Simulation summary

crystal	symmetry	theory	remark	calculated band gap [eV]	lab value
CsPrZnSe₃	No. 63	HSE06 hybrid DFT	4f levels left out	2.87	-
Zn₇Be₈IrS₁₆	No. 1	r2SCANh	-	1.61	-
SrCa₃Cu	No. 11	r2SCAN meta-GGA	-	0.00	-
TlFeF6	R-3	HSE06 hybrid DFT	-	4.27	-
Cs₂HfO₃	No. 36	DD-r2SCANH with spin-orbit coupling	-	6.19	-
Cs₈K₈AgPb₁₅Cl₄₈	No. 1	r2SCAN+rVV10	-	0.00	-
Ag₂ZnSnSe₃S	No. 8	r2SCAN+rVV10	-	0.20	-
MgNb₂O₆	No. 12	HSE06 hybrid DFT	-	5.49	MgNb2O6 (Pbcn): optical gap 4.2 eV (single crystal, 15 K, optical absorption edge)
MgIn₂SnN₄	No. 121	DD-r2SCANH with spin-orbit coupling	-	1.48	-
Sr5ZnNb36O96	Pm	HSE06 hybrid DFT	-	3.81	-
ScAsTe	No. 129	r2SCAN+D4	-	0.00	-
γ-CuBr	-	HSE06 hybrid DFT	-	2.16	band gap 2.94 eV (298 K)
CaWO₄	No. 13	HSE06 hybrid DFT	-	4.97	-
Ho₃GaTe₂	No. 71	r2SCAN+rVV10	4f levels left out	0.00	-
Hg₄BeSe₅	No. 82	HSE06+D3	-	0.70	-
wurtzite ZnO	P63mc	B3LYP	-	2.78	band gap 3.2 eV (wurtzite)
AgMg₂GaS₄	No. 31	DD-r2SCANH with spin-orbit coupling	-	4.22	-
Ag2Ga2TeSe3	C2	DD-RSH-CAM with spin-orbit coupling	-	1.63	-
Na₂BeB₂O₅	No. 15	DD-RSH-CAM	-	9.78	-
Nb2NiSe4	P-3m1	r2SCAN+rVV10	-	0.00	-
K₃Tb(PO₄)₂	No. 164	HSE06 hybrid DFT	4f levels left out	6.70	-
MoAl₃₁Bi₁₆Sb₁₆	No. 5	HSE06 hybrid DFT	-	0.55	-
Ba₄CaZnSi₈B₄O₂₈	No. 8	PBE0	-	7.21	-
Zn₂GaO₂N	No. 186	HSE06 hybrid DFT	-	2.46	-